Q: What does HSE06 give for tetragonal BeLiP (space group P4/nmm)?
A: The calculated lowest direct bandgap is 2.327 eV.

Task: estimate the PBE result for trigonal Zn₂CdMg₃Se₆ (space group P3m1) ([1-100], [0001] shear strain component = +1.12%).
Answer: hole conductivity effective mass (directional harmonic mean) 0.451 m_e, strain energy 0.159 meV per atom and tangential stress 0.170 GPa

Q: What does PBEsol give for SrAl2 (space group Fd-3m) (on the lattice of CaAl2)?
A: The mean nearest-neighbor separation is 2.972 Å and the average distance from the Sr site to its 16 nearest neighbors is 3.332 Å.

Task: estimate the PBEsol result for monoclinic PbGe₄Si₇ (space group Cm).
Answer: bulk modulus 76 GPa

Q: What does PBEsol give for monoclinic ordered Sn₀.₆Si₀.₄ (space group Cm) (-3% biaxial strain in (001), no Poisson relaxation)?
A: The strain energy is 23.28 meV per atom and the average in-plane stress (σ_xx + σ_yy)/2 (tensile > 0) is -4.672 GPa.

Task: estimate the LDA result for orthorhombic MoW₂Si₆ (space group Fmmm) (-0.8% axial strain in the [010] direction) (remark: doubtful).
Answer: average DOS within approximately ±0.2 eV of the Fermi level 0.087 states/eV per atom

Q: What does r2SCAN give for orthorhombic ordered YRe₂Si₀.₅Ge₀.₅C (space group Amm2) (-3.6% (001) biaxial strain)?
A: The d_max from C to its first coordination shell is 1.946 Å and the ε_⊥ (normal to the (001) plane) is 3.595 %.

In experiments on TiO2 (anatase, I41/amd), the electron mass is 1 m_e (approximate).
Task: estimate the r2SCAN result for cubic titanium(IV) oxide (space group Fm-3m).
Answer: m_e* 0.83 m_e

Q: What does LDA give for rhombohedral Sn₂Ag₃Co₃ (space group R3m) (NSP calculation) (remark: doubtful: it includes the strain energy of another functional's geometry)?
A: The energy difference ΔE relative to the calculation started from ferromagnetic (FM) order is 33.89 meV per Co atom.

Q: What does PBEsol give for Hg4TeSe3 (space group P-43m)?
A: The cell volume per atom is 30.4 Å^3/atom.

Q: What does SevenNet-0 (machine-learned potential) give for orthorhombic VCoO₄ (space group Cmmm)?
A: The cell volume per atom is 10.2 Å^3/atom.

Measurements on AgNbO3 (Pbcm) find a band gap of 2.8 eV (polycrystal, UV-vis absorption).
Q: What does GW (G0W0 from PBE) give for AgNbO3 (space group Pm-3m)?
A: The calculated lowest direct bandgap is 2.800 eV.

Task: estimate the LAK result for orthorhombic NiPtSi₂ (space group Pmn2₁) (-3.6% (010) biaxial strain).
Answer: calculated electronic band gap 0.00 eV

Q: What does MACE-MPA-0 (machine-learned potential) give for trigonal Sn₆SSe₃Te₂ (space group P3m1)?
A: The G_VRH is 11.64 GPa, the Young's modulus (Voigt–Reuss–Hill average) is 30.07 GPa, the isotropic Poisson ratio (VRH) is 0.292, the longitudinal wave speed c_L in a polycrystal is 2.595 km s⁻¹, the isotropic aggregate V_S is 1.408 km s⁻¹ and the θ_D from the mean sound velocity is 152.0 K.

Task: estimate the PBEsol result for KNa4AuSb2 (space group R-3m).
Answer: cell volume per atom 28.7 Å^3/atom

Task: estimate the PBE result for orthorhombic ordered Sn₀.₂₅Ge₀.₅Si₀.₂₅O₂ (space group Immm) (remark: doubtful: it includes the strain energy of another functional's geometry).
Answer: formation energy per atom -1.65 eV per atom

Q: What does r2SCAN give for an atomically thin sheet of Ga₆Te₃Se₂S (uniaxial strain of +3% parallel to the shortest primitive vector)?
A: The calculated electronic band gap is 1.46 eV.

Task: estimate the PBEsol result for tetragonal AlCu (space group P4/mmm).
Answer: average DOS within approximately ±0.2 eV of the Fermi level 0.317 states/eV per atom

Task: estimate the PBEsol result for FeTaO2Se2 (space group Cmmm) (remark: not the ground state).
Answer: maximum atom-resolved spin moment 2.783 μB

Task: estimate the rSCAN result for Ni6In2BiSb (space group Pmm2) (-1% biaxial strain in the (100) plane).
Answer: calculated electronic band gap 0.00 eV

Q: What does PBE give for tetragonal ordered Sc₀.₈Al₀.₂N (space group I4/mmm)?
A: The C44 is 172.0 GPa, the isotropic Poisson ratio (VRH) is 0.192, the longitudinal wave speed c_L in a polycrystal is 9.882 km s⁻¹, the isotropic aggregate V_S is 6.101 km s⁻¹ and the θ_D from the mean sound velocity is 901.4 K.

Q: What does PBE0 give for tetragonal HfSiO₄ (hafnium(IV) silicate) (space group P-42₁m) (with the lattice vectors of HfTiO₄)?
A: The calculated lowest direct bandgap is 5.149 eV.

Q: What does WC give for HfZr3Cr2N6 (space group P-3m1)?
A: The net magnetization is 0.39 μB per atom.

Task: estimate the PBEsol result for stannite copper cadmium tin selenide (space group I-42m) (-0.8% (001) biaxial strain).
Answer: lowest zone-center optical phonon frequency (negative if imaginary) 45.25 1/cm